Q: What does r2SCAN+D3(BJ) give for a two-dimensional crystal of ZnTiAs2S8 [C2] (thickness 1 layer)?
A: The mean distance to the nearest neighbour is 2.198 Å, the height between the outermost atoms is 3.870 Å, the lattice constant a is 8.102 Å and the lattice constant b is 10.86 Å.

Q: What does HSE06 give for a two-dimensional crystal of Cd2AsI [P3m1] (2-layer) (remark: doubtful)?
A: The ionization energy is 4.24 eV.

Task: estimate the optB88-vdW result for a two-dimensional crystal of α-GeSe [Pnma] (thickness 1 layer).
Answer: electron affinity 3.68 eV
As measured, GeSe (Pnma) has an electron affinity of 4.27 eV (ionisation energy less the band gap).

Task: estimate the MACE-MPA-0+D3(BJ) (machine-learned potential) result for the (101) surface of rutile GeO2 [P42/mnm] (7.3 Å thick layer).
Answer: surface energy 1.82 J/m²

Task: estimate the AM05 result for the (11-20) surface of ferroelectric LiNbO3 (7.7 Å thick layer).
Answer: theoretical band gap 2.89 eV
In experiments on bulk LiNbO3 (R3c), the band gap is 4.0 eV (approximate value).

Q: What does GGA-PBEsol give for Zr4Co4BiSb3 [P-43m]?
A: The volume is 18.5 Å³ per atom.

Task: estimate the GGA-PBEsol result for the (0001) surface of Fe3Sn [P63/mmc] (4.3 Å thick layer).
Answer: magnetic moment 1.81 μB per atom

Q: What does PBE0@PBE give for the (001) surface of BiS2 [C2/m] (22.0 Å thick layer)?
A: The electron affinity is 3.29 eV.

Task: estimate the BLYP result for a neutral Cu interstitial in Ca3PI3 [I4132] (28-atom cell) (remark: doubtful).
Answer: net spin moment of the cell 0.004 μB and largest spin moment on one atom 0.000 μB

Task: estimate the GGA-PBEsol result for In3PAsSb [P3m1].
Answer: bulk modulus 53 GPa

Task: estimate the PBEsol+D3(BJ) result for ZnGeAsP [I212121].
Answer: electron effective mass 0.04 electron masses

Q: What does PBE+D3(BJ) give for a Sb atom occupying a Mo lattice site in W3MoS8 [Imm2] (site fraction 1/4)?
A: The lattice constant a is 3.192 Å, the lattice constant b is 24.12 Å, the lattice constant c is 5.531 Å, the mean distance from the doped site to its 6 nearest neighbours is 2.546 Å and the change in volume per atom is 1.933 %.

Task: estimate the SevenNet-l3i5 (machine-learned potential) result for SnSi3O8 [P2].
Answer: formation energy -2.22 eV per atom

Task: estimate the r²SCAN result for ScAl3N4 [Pm-3m].
Answer: density 4.112 g/cm³, mean distance to the nearest neighbour 2.094 Å, lattice constant a 4.188 Å, mean distance from Sc to its 6 nearest neighbours 2.094 Å and mean distance from Al to its 6 nearest neighbours 2.094 Å

Q: What does r2SCAN+D3(BJ) give for the (10-10) surface of Mg2SnS3 [P-3m1] (13.1 Å thick layer)?
A: The surface energy is 0.87 J/m².

Q: What does SCC-DFTB (tight binding) give for the (11-20) surface of Ag [R-3m] (5.7 Å film)?
A: The surface energy is 1.18 J/m².
Experimentally, Ag (Fm-3m) has a mean surface energy of 1.14 J/m² (crystal-vapor).